Computed values

DFT-r2SCAN run on PbSb2O6-type MnSb2O6 finished: magnetic moment per atom = 0.0 μB/atom [experimental value: saturation moment per atom = 0.5444 μB (powder, in a saturating field, 2.4 K, pulsed-field magnetisation up to 25 T)]
r²SCAN+rVV10 run on MnAs2O6 [P-31m] finished: magnetic moment per atom = 0.0 μB/atom
DFT-r2SCAN run on Co8H [P-3m1] finished: magnetic moment per atom = 1.6 μB/atom
DFT-r2SCAN run on Zr3Pt4Sb4 [P-43m] finished: magnetic moment per atom = 0.0 μB/atom
DFT-r2SCAN run on La3Cr2N6 [I4/mmm] finished: magnetic moment per atom = 0.0 μB/atom
DFT-r2SCAN run on CrCoB8 [P2/m] finished: magnetic moment per atom = 0.0 μB/atom
r²SCAN+rVV10 run on BaCuP [P6_3/mmc] finished: magnetic moment per atom = 0.0 μB/atom
DFT-HSE06 run on Pb2CdF6 [Immm] finished: magnetic moment per atom = 0.0 μB/atom
r²SCAN+rVV10 run on GdYI6 [R3] finished: magnetic moment per atom = 0.9 μB/atom
DFT-r2SCAN run on Cs2BaOsO6 [Fm-3m] finished: magnetic moment per atom = 0.0 μB/atom
DFT-r2SCAN run on Th2Co14Ni3 [R-3m] finished: magnetic moment per atom = 1.2 μB/atom
r²SCAN+U run on ScAlO3 [P6_3/mmc] finished: magnetic moment per atom = 0.0 μB/atom